{"formula": "SiGe", "sg": "#156", "xc": "LDA", "calculated smallest direct gap [eV]": 0.710}
{"formula": "ScBO3", "sg": "Pmmn", "xc": "PBE", "remark": "without LO-TO splitting", "highest-frequency Γ mode without LO–TO splitting [1/cm]": 1416}
{"formula": "tetragonal hafnium oxide", "case": "-3.6% biaxial strain parallel to (100)", "xc": "GW (G₀W₀@LDA)", "calculated energy gap [eV]": 6.20, "experiment": "unstrained HfO2 (phase not stated): band gap = 5.8 eV (approximate)"}
{"formula": "PbGeSi4N8", "sg": "#216", "xc": "GFN1-xTB (tight binding)", "B_0 [GPa]": 188}
{"formula": "Al2AsSb", "sg": "R3m", "xc": "PBE", "single-crystal elastic constant C33 [GPa]": 115.0, "single-crystal elastic constant C44 [GPa]": 29.46, "ν (Hill average)": 0.253, "empirically estimated Vickers hardness [GPa]": 5.008, "longitudinal sound speed in the polycrystalline material [km/s]": 5.077, "shear sound speed (polycrystalline) [km/s]": 2.920}
{"formula": "ZnCdFe4O8", "sg": "#216", "xc": "MACE-MPA-0 (machine-learned potential)", "remark": "not the ground state", "G_H [GPa]": 62.19, "E_VRH [GPa]": 164.6, "single-crystal elastic constant C11 [GPa]": 210.3, "single-crystal elastic constant C12 [GPa]": 127.8, "single-crystal elastic constant C44 [GPa]": 81.94, "ν (Hill average)": 0.323}
{"formula": "Al3P2As", "sg": "#156", "case": "-3.6% biaxial strain parallel to (0001)", "xc": "PBE", "calculated smallest direct gap [eV]": 2.216}
{"formula": "TaWC2", "sg": "#12", "case": "shear strain of +1.5% between the [001] and [010] directions", "xc": "PBEsol", "average DOS within approximately ±0.4 eV of the Fermi level [states/eV per atom]": 0.386, "strain energy [meV atom⁻¹]": 0.691, "tangential stress [GPa]": 1.721}
{"formula": "Zr3Sn", "sg": "#225", "xc": "PBEsol", "mean atomic volume [Å³ per atom]": 21.4, "experiment": "Zr3Sn (Pm-3n): volume = 22.31 Å³/atom (diffraction)"}
{"formula": "Co3Ni5Ge2Si2", "sg": "P3m1", "xc": "PBEsol", "heat of formation [eV per atom]": -0.41}
{"formula": "Hf2TiTaO8", "sg": "#3", "xc": "CHGNet 0.3.0 (machine-learned potential)", "lowest q = 0 optical phonon frequency ν_opt (minus sign if imaginary) [1/cm]": 72.40}
{"formula": "Li2PtO2", "sg": "#71", "case": "with the lattice vectors of Li2NiO2", "xc": "HSE06", "calculated smallest direct gap [eV]": 2.856}
{"formula": "monoclinic lithium metaborate", "xc": "HSE06", "calculated smallest direct gap [eV]": 7.454, "experiment": "optical gap = 7.56 eV (vacuum-UV transmission cutoff)"}
{"formula": "Sc3Al2N5", "sg": "C2/m", "case": "+3% biaxial strain in the (100) plane, other dimensions held", "xc": "r2SCAN", "mean nearest-neighbor separation [angstrom]": 2.102, "shortest center-to-vertex distance in the N coordination polyhedron [angstrom]": 2.057, "longest N–X distance (X = first-shell neighbor) [angstrom]": 2.367}
{"formula": "BaPbNb2O6", "sg": "P4/mmm", "xc": "WC", "mean atomic volume [Å³ per atom]": 13.5}
{"formula": "Ni8CP", "sg": "#123", "xc": "PBEsol", "average DOS within approximately ±0.2 eV of the Fermi level [states/eV per atom]": 1.384, "near-E_F spin polarization [%]": -38.10, "maximum spin magnetic moment on a single atom [Bohr magnetons]": 0.700}
{"formula": "SnZrSe4", "sg": "#82", "case": "+3% biaxial (001) strain at constant perpendicular cell length", "xc": "HSE06@PBE", "calculated energy gap [eV]": 1.92}
{"formula": "orthorhombic germanium selenide", "xc": "rVV10", "G_H [GPa]": 14.48, "E_VRH [GPa]": 37.14, "ν (Hill average)": 0.282}
{"formula": "rhombohedral antimony", "sg": "#166", "xc": "PBE+D3(BJ)", "mean atomic volume [Å³ per atom]": 30.3, "experiment": "volume = 30.21 Å³/atom (299 K, diffraction)"}
{"formula": "TiMoS3", "sg": "#11", "xc": "PBEsol", "average DOS within approximately ±0.2 eV of the Fermi level [states/eV per atom]": 0.339}
{"formula": "TaW2S5Se", "case": "freestanding sheet", "xc": "PBE", "mean nearest-neighbor separation [angstrom]": 2.440, "height difference Δz between the highest and lowest atoms [angstrom]": 3.312, "length of lattice vector a [angstrom]": 3.274, "lattice parameter b [angstrom]": 17.00, "Ta-site bond length averaged over the 6 nearest neighbours [angstrom]": 2.504}
{"formula": "Cd3MgCo2O6", "sg": "#157", "xc": "r2SCAN", "remark": "not the ground state", "density ρ [g cm⁻³]": 5.718, "mean nearest-neighbor separation [angstrom]": 2.014, "length of lattice vector a [angstrom]": 5.862, "cell length c [angstrom]": 5.614, "Co-site bond length averaged over the 4 nearest neighbours [angstrom]": 2.006}
{"formula": "hexagonal GST", "case": "-1.6% biaxial strain parallel to (0001)", "xc": "HSE06@PBE", "calculated smallest direct gap [eV]": 0.652, "experiment": "unstrained Ge2Sb2Te5 (hexagonal, P-3m1): optical gap = 0.5 eV"}
{"formula": "InGa5P5As", "sg": "#156", "case": "under uniaxial strain of -1% in the [0001] direction", "xc": "revPBE", "strain energy [meV atom⁻¹]": 0.972, "uniaxial stress (+ tensile, − compressive) [GPa]": -1.317}
{"formula": "ScInAlN3", "sg": "#8", "xc": "HSE06", "calculated energy gap [eV]": 2.87}
{"formula": "Sc3In2AlN6", "sg": "#12", "case": "-0.8% biaxial strain parallel to (001)", "xc": "PBEsol", "longest N–X distance (X = first-shell neighbor) [angstrom]": 2.361, "out-of-plane strain normal to (001) [%]": 0.590}
{"formula": "InGaAlP3", "sg": "P3m1", "case": "-3% biaxial strain in the (0001) plane", "xc": "RPBE", "mean atomic volume [Å³ per atom]": 22.1}
{"formula": "Pb2SSe", "sg": "#129", "xc": "revTPSS", "remark": "doubtful: it includes the strain energy of another functional's geometry", "heat of formation [eV per atom]": -0.56}
{"formula": "GeSiN2O", "sg": "Cc", "case": "-1% uniaxial strain along [010]", "xc": "PBEsol", "longest Ge–X distance (X = first-shell neighbor) [angstrom]": 1.829, "strain averaged over the two transverse directions [%]": 0.136}
{"formula": "Sc2AlP3", "sg": "#187", "xc": "PBEsol", "density ρ [g cm⁻³]": 3.260, "mean nearest-neighbor separation [angstrom]": 2.600, "length of lattice vector a [angstrom]": 3.647, "cell length c [angstrom]": 9.279, "P-site bond length averaged over the 6 nearest neighbours [angstrom]": 2.613}
{"formula": "Na2CrFeF6", "sg": "#12", "xc": "PBE", "length of lattice vector a [angstrom]": 10.37, "lattice parameter b [angstrom]": 3.211, "cell length c [angstrom]": 7.498, "density ρ [g cm⁻³]": 3.565, "mean nearest-neighbor separation [angstrom]": 2.124, "lattice angle β of the conventional cell [°]": 91.28}
{"formula": "β-germanium nitride", "sg": "#176", "case": "-0.5% biaxial strain parallel to (0001)", "xc": "PBE", "strain energy [meV atom⁻¹]": 0.974, "mean in-plane stress (negative in compression) [GPa]": -1.975, "reciprocal of the direction-averaged inverse hole effective mass [m_e]": 1.663}